compound, space group, system, measured, method, result
HfNbN2, P-3m1, "(11-20) surface, 6.0 Å film", -, LDA, density of states within about 0.2 eV of the Fermi level 0.637 states/eV per atom
rock-salt lutetium monosulfide, Fm-3m, -, a = 5.35 Å (cubic), GGA-PBE, lattice constant a 5.384 Å; density 8.812 g/cm³; mean distance to the nearest neighbour 2.692 Å; mean distance from S to its 6 nearest neighbours 2.692 Å
AuBiO3, Ama2, "(010) slab, 13.2-Å-thick slab", -, GGA-PBEsol, ionization energy 5.4 eV
rutile tin(IV) oxide, P42/mnm, "(110) slab, 6.8-Å-thick slab", "bulk SnO2 (rutile, P42/mnm): band gap 3.8 eV (powder, UV-vis-NIR diffuse reflectance)", HSE06@PBE, calculated band gap 2.7 eV
ordered Si0.75Ge0.25O2, C2, "neutral vacant Si site (site 1 of 2), 24 atoms per supercell", -, r²SCAN, mean outward shift of the defect site's first shell of neighbours -0.241 Å
CdB4Sn, Pmmm, "Al incorporated on the Cd sublattice, 1 out of 4", -, PET-OMAD-S (machine-learned potential), substitution energy -0.8 eV
rutile-type zirconium(IV) oxide, -, "Y incorporated on the Zr sublattice, 1 out of 8", -, PET-OMAD-S (machine-learned potential), substitution energy 2.2 eV
wurtzite BeO, P63mc, "Li substituting for Be, under +2.4% of biaxial strain in the (0001) plane, 6.25% Li", -, GGA-PBE, lattice constant a 2.779 Å; lattice constant c 4.392 Å; mean distance from the doped site to its 4 nearest neighbours 1.873 Å; change in volume per atom 0.545 %
MgZnO2, Pmmn, "(010) surface, 8.5 Å film", -, HSE06@PBE, electron affinity 2.6 eV
Mg7Li, Im-3m, -, -, GGA-PBEsol, volume 22 Å³/atom
NbTaLi2O6, R3, -, -, r²SCAN, bulk modulus 125 GPa
HfZrN2, P-6m2, "P substituting for N, 1 in 18", -, LDA, lattice constant a 3.153 Å; lattice constant c 5.433 Å; mean distance from the doped site to its 6 nearest neighbours 2.397 Å; change in volume per atom 2.872 %